Simulation summary

| formula | symmetry | method | cell volume per atom [Å3/atom] | experimental value |
|---|---|---|---|---|
| BaCaPdAg | C2 | DFT-PBEsol | 27.7 | - |
| orthorhombic Ta3NbPt12 | Fmm2 | DFT-r2SCAN | 15.6 | - |
| La3Cu2Sn2 | Immm | MACE-MPA-0 (machine-learned potential) | 27.8 | - |
| tetragonal LaB2C2 | P4/mbm | DFT-r2SCAN | 11.6 | volume 11.55 Å³/atom (diffraction) |
| tetragonal TiIr2In | P4/mmm | MACE-MPA-0 (machine-learned potential) | 16.3 | - |
| rhombohedral Sc2AsTe | R-3m | DFT-PBEsol | 22.1 | - |
| monoclinic MgZn3S2Te2 | Pm | DFT-PBEsol | 24.2 | - |
| orthorhombic Cs2PdH2 | Pnnm | DFT-r2SCAN | 32.7 | - |
| monoclinic Sc3SeTe2 | C2/m | DFT-PBEsol | 22.9 | - |
| TaPtAl | F-43m | DFT-HSE06 | 18.2 | - |
| Au2SnSb | R-3m | DFT-r2SCAN | 23.1 | - |
| monoclinic Cd2HgSSeTe | C2 | Stillinger-Weber (force field) | 28.6 | - |
| orthorhombic BeCd2SeTe2 | Imm2 | PET-MAD-S 1.6+D3(BJ) (machine-learned potential) | 27.9 | - |
| tetragonal ScRu2Ga2 | P4/mbm | DFT-PBEsol | 14.9 | - |
| tetragonal CdGa2SiAs4 | I-42m | PET-OMat-S (machine-learned potential) | 24.4 | - |
| trigonal Rh2Al3 | P-3m1 | DFT-r2SCAN | 15.3 | - |